{"formula": "Y5Sb3", "sg": "Pnma, No. 62", "xc": "r2SCAN+rVV10", "formation energy [eV per atom]": -1.1, "experimental value": "Y5Sb3 (P63/mcm): formation enthalpy -888.4 kJ/mol (powder, high-temperature direct synthesis calorimetry)"}
{"formula": "VPd5Al", "sg": "P4/mmm, No. 123", "xc": "DFT (r2SCAN)", "formation energy [eV per atom]": -0.5}